First-principles data

Within GGA-PBEsol, a (100)-oriented surface of BaMoFeP2 (I-4m2) (thickness t = 7.7 Å) is found to have a density of states within about 0.2 eV of the Fermi level of 0.762 states/eV per atom, a spin polarisation near the Fermi level of -2.60 % and a largest spin moment on one atom of 1.940 μB.

Within r²SCAN+D3(BJ), As-site Si (Si(As)) in InAsS3 (Pnma) (1/8 substitution) (remark: doubtful) is found to have a substitution energy of 0.0 eV.

Within HSE, silica (C2/m) is found to have a computed widest gap near the Fermi level of 7.586 eV and a computed gap between filled and empty levels of 7.586 eV. Measurements on SiO2 (quartz, P3121) find a band gap of 9.0 eV (approximate).

Within LDA, a neutral P vacancy (V(P)) (next to 1 Ga and 3 In) in In5GaP6 (C222) (24-atom cell, μ_i = μ_i(pure element)) (remark: doubtful: it includes the strain energy of another functional's geometry) is found to have a formation energy of 2.6 eV.

Within HSE, a (11-20)-oriented surface of PdCo2NiGe2 (P3m1) (thickness t = 6.0 Å) is found to have a computed band gap of 0.0 eV.

Nb substituting for Mo (site 1 of 2) in WMoS4 (Cm) (1 in 6) was studied in HSE06+D3(BJ) (remark: doubtful), where its computed widest gap near the Fermi level equals 0.518 eV, its net spin moment of the cell equals 0.051 μB and its largest spin moment on one atom equals 0.076 μB. In experiments on undoped WMoS4 (alloy, P63/mmc), the band gap is 1.4 eV (photoluminescence at ambient conditions).

Co-site Ga (Ga(Co)) in Co2HfSi2 (I4/mmm) (1/10 substitution) was studied in PET-OMat-S (machine-learned potential), where its substitution energy equals 1.9 eV.

Y6Al2O (Fm-3m) was studied in HISS, where its computed band gap equals 0.0 eV.

Within r²SCAN, a (11-20)-oriented surface of NbAuAl (P-6m2) (thickness t = 6.6 Å) is found to have a density of states within about 0.2 eV of the Fermi level of 0.758 states/eV per atom.

AuIn3SnSb (Pmm2) was studied in r²SCAN+D3(BJ), where its density of states within about 0.4 eV of the Fermi level equals 0.478 states/eV per atom.

A (100)-oriented surface of Sc4CNO2 (I4/mmm) (thickness t = 6.7 Å) was studied in r²SCAN, where its work function equals 2.2 eV.

Within TASK, Ga2SeS (Pm) is found to have a hole mass (harmonic mean over directions) of 0.492 m_e.

Within r²SCAN+D3(BJ), PtPd3Se8 (C2/m) is found to have a volume of 20 Å³ per atom.

Within rVV10, Se-site Bi (Bi(Se)) (site 4 of 4) in Pt3TeSSe4 (P3m1) (1/16 substitution) is found to have a substitution energy of 0.1 eV.

Within r²SCAN, the (11-20) surface of Cd3Hg2STe4 (R3m) (9.0 Å film) is found to have an ionization energy of 5.5 eV.

Within r²SCAN+SOC, a (10-10)-oriented surface of TiNb2Ru3 (P-3m1) (thickness t = 11.4 Å) is found to have a work function of 3.9 eV.

Within LDA, Se-site P (P(Se)) (next to 1 Ca, 4 Mg and 1 Mn) in CaMg2MnSe4 (Fmmm) (1/16 substitution) (remark: doubtful: it includes the strain energy of another functional's geometry) is found to have a substitution energy of 1.8 eV.

Ga4AlPSb4 (Imm2) was studied in GGA-PBEsol (remark: without LO-TO splitting), where its highest zone-center phonon equals 363 cm⁻¹.

Within r²SCAN+rVV10, a (10-10)-oriented surface of Sc2Ni3Si (P63/mmc) (thickness t = 8.6 Å) is found to have a computed band gap of 0.0 eV.

Sn3Si3N8 (C2) was studied in B3PW91, where its computed widest gap near the Fermi level equals 2.970 eV and its computed gap between filled and empty levels equals 2.970 eV.

Within HSE, U-site Lu (Lu(U)) in URuSi (Pnma) (1/8 substitution) is found to have a spin polarisation near the Fermi level of 2.31 %, a net spin moment of the cell of 13.05 μB and a largest spin moment on one atom of 1.858 μB.

Y-site La (La(Y)) (next to 2 Al, 10 Y and 1 Zn) in Y8ZnAl2 (P-1) (1/24 substitution) was studied in HSE12, where its density of states within about 0.4 eV of the Fermi level equals 0.675 states/eV per atom.

Within TASK, a (110)-oriented surface of RuCo2Al (Fm-3m) (thickness t = 4.1 Å) is found to have a magnetic moment of 1.2 μB per atom.

Within PET-MAD-S 1.6+D3(BJ) (machine-learned potential), neutral Li in an interstitial position (Li(i)) in InAl3Sb4 (I-42m) (32-atom cell, μ_i = μ_i(pure element)) is found to have a formation energy of -0.8 eV.